{"compound": "orthorhombic LaTiNbO6", "space_group": "P212121, No. 19", "method": "r2SCAN", "atomic volume [Å3/atom]": 12.6}
{"compound": "triclinic SiBr2Cl4", "space_group": "P1, No. 1", "method": "r2SCAN+rVV10", "atomic volume [Å3/atom]": 30.2}
{"compound": "L21 Rh2MnAl", "method": "r2SCAN", "atomic volume [Å3/atom]": 13.6}
{"compound": "orthorhombic Ca2CdSb2", "space_group": "Cmc21, No. 36", "method": "HSE06", "atomic volume [Å3/atom]": 30.1, "experimental value": "Ca2CdSb2 (Pnma): volume = 29.25 Å³/atom (120 K, diffraction)"}
{"compound": "orthorhombic BaCu2", "space_group": "Cmcm, No. 63", "method": "r2SCAN", "atomic volume [Å3/atom]": 30.8}
{"compound": "TiAl2", "space_group": "I41/amd", "method": "r2SCAN", "atomic volume [Å3/atom]": 15.7, "experimental value": "TiAl2 (Cmmm): volume = 16.09 Å³/atom (diffraction)"}
{"compound": "orthorhombic SrCoO2", "space_group": "Fmmm, No. 69", "method": "r2SCAN", "atomic volume [Å3/atom]": 13.2}
{"compound": "Sr3Hg2", "space_group": "P4/mbm", "method": "r2SCAN", "atomic volume [Å3/atom]": 36.4}
{"compound": "monoclinic K3(NO2)2I", "space_group": "Cm, No. 8", "method": "r2SCAN", "atomic volume [Å3/atom]": 23.5}
{"compound": "tetragonal NaAlSnS4", "space_group": "I-4, No. 82", "method": "r2SCAN", "atomic volume [Å3/atom]": 25.7}
{"compound": "Na5AgGe2S7", "space_group": "C2/c", "method": "r2SCAN", "atomic volume [Å3/atom]": 22.4, "experimental value": "volume = 22.52 Å³/atom (296 K, diffraction)"}
{"compound": "rhombohedral lithium hydrogen sulfide", "space_group": "R3m, No. 160", "method": "r2SCAN+rVV10", "atomic volume [Å3/atom]": 15.3, "experimental value": "LiSH (Ama2): volume = 15.90 Å³/atom (diffraction)"}
{"compound": "hexagonal Mg3AuGa2Al3", "space_group": "P-62m, No. 189", "method": "r2SCAN", "atomic volume [Å3/atom]": 18.1}
{"compound": "delafossite platinum cobalt oxide", "method": "r2SCAN", "atomic volume [Å3/atom]": 10.2}
{"compound": "trigonal magnesium imide", "space_group": "P3m1, No. 156", "method": "r2SCAN", "atomic volume [Å3/atom]": 9.3, "experimental value": "MgNH (P6/m): volume = 11.87 Å³/atom (300 K, diffraction)"}
{"compound": "Mn2FeCoNi", "space_group": "Cmmm", "method": "r2SCAN", "atomic volume [Å3/atom]": 12.4}
{"compound": "rhombohedral thallium bismuth disulfide", "space_group": "R3m, No. 160", "method": "r2SCAN+rVV10", "atomic volume [Å3/atom]": 27.0, "experimental value": "TlBiS2 (R-3m): volume = 26.59 Å³/atom (295 K, diffraction)"}
{"compound": "orthorhombic NbNi3", "space_group": "Pmmn, No. 59", "method": "r2SCAN", "atomic volume [Å3/atom]": 12.0, "experimental value": "volume = 12.32 Å³/atom (diffraction)"}
{"compound": "tetragonal Ta3O7", "space_group": "I-4m2, No. 119", "method": "r2SCAN+rVV10", "atomic volume [Å3/atom]": 13.5}
{"compound": "rhombohedral Sr(SH)2", "space_group": "R-3m, No. 166", "method": "r2SCAN", "atomic volume [Å3/atom]": 22.1}
{"compound": "HgIn2S4", "space_group": "I-4", "method": "HSE06", "atomic volume [Å3/atom]": 26.5, "experimental value": "HgIn2S4 (Fd-3m): volume = 22.57 Å³/atom (diffraction)"}
{"compound": "Y2RhIr", "space_group": "Fm-3m", "method": "PBEsol", "atomic volume [Å3/atom]": 19.4}
{"compound": "trigonal Ca2Ag2Sn2Te5", "space_group": "P-3m1, No. 164", "method": "r2SCAN+rVV10", "atomic volume [Å3/atom]": 29.9}
{"compound": "orthorhombic HoZrO3", "space_group": "Pnma, No. 62", "method": "r2SCAN", "atomic volume [Å3/atom]": 12.6}